Calculated properties

Compound & Symmetry & lab value & Method & Volume [Å³ per atom] \\
\hline
CaCO3 & P21 & CaCO3 (R-3c): volume 12.25 Å³/atom (297 K, diffraction) & r2SCAN meta-GGA & 11.6 \\
SrRuN & P42/mmc & - & DFT (PBEsol) & 17.7 \\
YZn4Ge2 & R-3m & - & r2SCAN meta-GGA & 19.9 \\
HgGaTe2I & Cm & - & r2SCAN+rVV10 & 34.5 \\
Ruddlesden–Popper Sr3V2O7 & I4/mmm & - & HSE06 hybrid DFT & 12.5 \\
Al3C2N & P21/m & - & r2SCAN meta-GGA & 11.1 \\
TlPd2TiO5 & P4mm & - & r2SCAN meta-GGA & 13.9 \\
germanium nitride & Fddd & - & r2SCAN meta-GGA & 14.3 \\
Au2InSn2Si3 & Pmma & - & r2SCAN meta-GGA & 23.2 \\
HfTiMn4 & Cmc21 & - & r2SCAN meta-GGA & 15.2 \\
CuAl2Sn2P5 & I4/mmm & - & r2SCAN+rVV10 & 17.8 \\
BaAu2NbS4 & P-1 & - & r2SCAN meta-GGA & 24.8 \\